Simulation summary

compound & symmetry & system & functional & remark & result & experiment \\
\hline
In3N2P & P3m1 & +3% uniaxial strain along [11-20], other dimensions held & SevenNet-0 (machine-learned potential) & - & frequency of the lowest Γ-point optical mode (negative values denote imaginary frequencies) 23.47 cm⁻¹ & - \\
Br6 Li1 Rb2 Rh1 & P3̄m1 & uniaxial strain ∥ [112̄0]: +2% & DD-r2SCANH & - & theoretical direct gap Eg,dir 4.355 eV & - \\
Al2 Mg1 O4 & R3m & - & HSE06 hybrid DFT & - & theoretical Eg 6.49 eV & - \\
Cu1 Ge1 In2 Sr1 & I4mm & - & DFT (PBEsol) & - & C33 115.8 GPa; C44 37.31 GPa; directionally averaged bare plasma frequency 4.725 eV; bare in-plane plasma frequency ωp,ab 5.396 eV; Drude plasma energy ħω_p along the c axis 2.958 eV; direction-averaged ρλ 20.11 10⁻¹⁶ Ω m² & - \\
Cl6 Cs2 Ge1 Mg1 & Fm3̄m & - & WC & - & formation energy -1.85 eV/atom & - \\
Mg1 O2 Zn1 & P6̄m2 & biaxially strained by +3% in the (101̄0) plane & HSE06 hybrid DFT & - & theoretical direct gap Eg,dir 3.413 eV & Mg1 O2 Zn1 (alloy, P63mc): band gap 4.5 eV (film) \\
P2 Pt1 Si1 & P4̄m2 & lattice parameters set to NiSiP₂ values & r2SCAN meta-GGA & - & ab-plane ρ × λ 16.43 10⁻¹⁶ Ω m²; (ρλ)_c 24.34 10⁻¹⁶ Ω m² & - \\
As2 In4 N1 P1 & R3m & - & r2SCAN meta-GGA & - & volume 24.4 Å³/atom & - \\
Al4 Ge1 O10 Ti1 & Amm2 & - & r2SCAN meta-GGA & without LO-TO splitting & maximum zone-center phonon frequency (no LO-TO splitting) 903 cm⁻¹ & - \\
NbPdGa & P63/mmc & - & SevenNet-0 (machine-learned potential) & without LO-TO splitting & maximum zone-center phonon frequency (no LO-TO splitting) 200 cm⁻¹ & - \\
Au1 B1 O2 & Cc & lattice parameters set to AgBO₂ values & DFT (PBEsol) & doubtful & average high-frequency dielectric constant 4.838; directionally averaged long-wavelength refractive index 2.200 & - \\
Pb3Hg2Se5 & R3m & - & r2SCAN+rVV10 & - & volume 34.3 Å³/atom & - \\
Cs2Au6Se3S & Cm & - & r2SCAN meta-GGA & without LO-TO splitting & maximum zone-center phonon frequency (no LO-TO splitting) 326 cm⁻¹ & - \\
Cd1 F2 I2 Rb2 & I4/mmm & - & SevenNet-0 (machine-learned potential) & - & volume 31.1 Å³/atom & - \\
L12 Fe₃Pt & Pm3̄m & (111) in-plane biaxial strain of +3%, no out-of-plane cell relaxation & r2SCAN meta-GGA & - & magnetic moment per atom 2.38 Bohr magnetons per atom & unstrained Fe0.75Pt0.25 (Pm-3m): saturation moment per atom 2.15 μB \\
C1 Ge1 Si8 & R3m & biaxially strained by +1.5% in the (101̄0) plane & r2SCAN meta-GGA & - & c-axis length 46.62 angstrom; ρ_calc 2.728 g/cm³; average nearest-neighbor distance ⟨dNN⟩ 2.228 angstrom; minimum first-shell distance around Si 1.925 angstrom; longest Si bond length in the first coordination shell 2.421 angstrom; strain perpendicular to the (101̄0) plane -0.840 % & - \\
Ag1 F1 Ra1 S1 & P4/nmm & - & HISS & - & elastic-constant Debye temperature TD 222.8 K & - \\
Ni1 Pt3 & Pmmm & lattice parameters set to NiCu₃ values & r2SCAN meta-GGA & - & frequency of the lowest Γ-point optical mode (negative values denote imaginary frequencies) 116.2 cm⁻¹ & - \\
N1 O1 Sb1 & Cc & (001) in-plane biaxial strain of +1%, no out-of-plane cell relaxation & rev-vdW-DF2 & doubtful: it relaxed to a cell whose proportions differ from the given one's by over 8% & frequency of the lowest Γ-point optical mode (negative values denote imaginary frequencies) 139.5 cm⁻¹ & - \\
La4 O4 Se3 & Amm2 & biaxially strained by -2.4% in the (010) plane & DFT (PBEsol) & doubtful & directionally averaged long-wavelength refractive index 3.512 & - \\
B1 N1 & Fmm2 & [100], [010] shear strain component = +3% & r2SCAN+rVV10 & - & theoretical Eg 3.88 eV & unstrained B1 N1 (phase not stated): band gap 6.4 eV (300 K, indirect) \\
Ge1 Te1 & Cmcm & - & rVV10 & - & density of states N(E) averaged over approximately EF ± 0.2 eV 0.285 states/eV per atom; average band velocity magnitude at EF 4.387 10⁵ m/s & - \\
RbCd2BO3Cl2 & R32 & - & optB86b-vdW & - & volume 25.2 Å³/atom & - \\
In3Ga2AlN6 & P3m1 & - & r2SCAN meta-GGA & - & formation energy -0.44 eV/atom & - \\